PBEsol predicts that a S atom occupying a P lattice site (S<sub>P</sub>) (site 4 of 4) in B<sub>3</sub>P<sub>2</sub>Sb [P3m1] (1/16 substitution) has a ΔE<sub>sub</sub> of 1.50 eV. vdW-DF3-opt2 gives ZrTe<sub>2</sub> (zirconium(IV) telluride) [C2/m] a volume per atom of 26.5 Å³ per atom. r2SCAN gives the calcium zinc nitride Ca<sub>3</sub>ZnN [Pm-3m] a lattice parameter a of 4.869 angstrom, a mass per unit volume of 2.872 g/cm^3, an average nearest-neighbour interatomic distance of 2.636 angstrom and a mean separation ⟨d⟩ between calcium and its 2 closest neighbors of 2.434 angstrom. HSE06 gives HfPd5Al [P4/mmm] a bulk modulus B of 165 GPa. PBEsol gives a (010)-oriented surface of Sc<sub>2</sub>ZrCoCu<sub>2</sub>Al<sub>3</sub> [Amm2] (22.6 Å thick film) a density of states within about 0.2 eV of the Fermi energy of 0.927 states/eV per atom. HISS predicts that the (0001) surface of Fe6Co [R-3m] (11.3 Å film) has a computed bandgap energy of 0.00 eV. HSE06@PBE gives a (10-10) surface slab of CdSe (cadmium(II) selenide) (~11 Å thick, outermost Se replaced by Te) an ionization energy of 5.52 eV. r2SCAN+D3(BJ)-ATM predicts that a Te atom occupying an I lattice site (Te<sub>I</sub>) (next to 4 K and 2 Na) in ordered K<sub>0.6</sub>Na<sub>0.4</sub>I [Immm] (1/15 substitution) has a cell spin magnetic moment of 1 Bohr magnetons and a maximum spin magnetic moment on a single atom of 0.629 Bohr magnetons. r2SCAN predicts that a (010)-oriented surface of CdGeN<sub>2</sub> (cadmium germanium nitride) [Pna2<sub>1</sub>] (6.9 Å thick film) has a CBM depth below vacuum of 4.49 eV. LDA gives D022 VPt<sub>3</sub> [I4/mmm] a total magnetic moment per atom of 0.02 μB/atom. Experiment gives it a saturation moment per atom of 0.025 μB (4.2 K, high-field magnetization to 150 kOe). TASK predicts that Ga4Al2PSb2As3 [P1] has a computed bandgap energy of 1.39 eV. r2SCAN predicts that a (001)-oriented surface of potassium cadmium tin sulfide K<sub>2</sub>CdSnS<sub>4</sub> [I-42m] (16.8 Å thick film) has a computed smallest valence-to-conduction band gap at the same k-point of 0.515 eV. LDA predicts that a (110)-oriented surface of CsCl-type ScIr (13.5 Å thick film) has a work function Φ of 4.09 eV. SOGGA predicts that K2MgSnTe4 [I-42m] (remark: doubtful) has a total (electronic + ionic) dielectric constant of 11.6. PBEsol predicts that the (001) surface of Mg2LaPd [Cmcm] (12.4 Å film) has a surface formation energy of 0.99 J m-2. r2SCAN+D3(BJ) gives BaCaAuO2Cl [P2/m] a directionally averaged hole effective mass (harmonic mean) of 2.831 m₀, a highest Gamma-point phonon wavenumber of the calculated cell of 608.7 cm-1 and an excess enthalpy over a mechanical mixture of R-3m Ba<sub>2</sub>AuO<sub>2</sub>Cl and R-3m Ca<sub>2</sub>AuO<sub>2</sub>Cl of 36.59 meV/atom.